Calculated properties

ZnCS3 [No. 167] by RPBE → CBM effective mass 0.42 m_0
ordered Cs1.5Rb0.5PdC2 [No. 8] by DFT (PBE) (remark: doubtful) → CBM effective mass 0.50 m_0
wurtzite BP, +2.4% biaxial strain parallel to (11-20) by GFN1-xTB (tight binding) → CBM effective mass 0.20 m_0 [measured: unstrained BP (zincblende, F-43m): electron mass 0.67 m_e (300 K)]
LiO3Br [No. 160] by PBE+D3(BJ) → CBM effective mass 0.87 m_0
dolomite CaMgC2O6, -3% biaxial strain parallel to (0001) by DFT (PBE) (remark: doubtful) → CBM effective mass 2.12 m_0
K4Br3Cl [Pm-3m] by r2SCAN+D3(BJ) → CBM effective mass 0.40 m_0
cadmium thiogallate (CdGa2S4), 1.5 GPa by DFT (PBEsol) → CBM effective mass 0.21 m_0 [measured: CdGa2S4 (I-4) at ambient pressure: electron mass 0.19 m_e (single crystal, in the basal plane, 10 K, analysis of measured exciton spectra)]
Li2ZrN2 [No. 164], ε_biax = +1.6% in the (0001) plane, all other strains zero by DFT (LDA) → CBM effective mass 0.77 m_0
zinc blende CdTe [No. 216] by DFT (LDA) → CBM effective mass 0.05 m_0 [measured: electron mass 0.1 m_e (zincblende, 300 K)]
InAl2PAs2 [No. 156] by PBEsol+D3(BJ) (remark: doubtful) → CBM effective mass 0.34 m_0
RbLaS2 [No. 166], in the KLaS2 lattice by DFT (PBEsol) → CBM effective mass 0.60 m_0
rutile-type SiO2, uniaxial strain ∥ [110]: -1.2% by DFT (PBEsol) → CBM effective mass 0.44 m_0 [measured: SiO2 (amorphous): electron mass 0.5 m_e (film, tunnelling effective mass, thermally grown thin oxide, Fowler-Nordheim tunnelling)]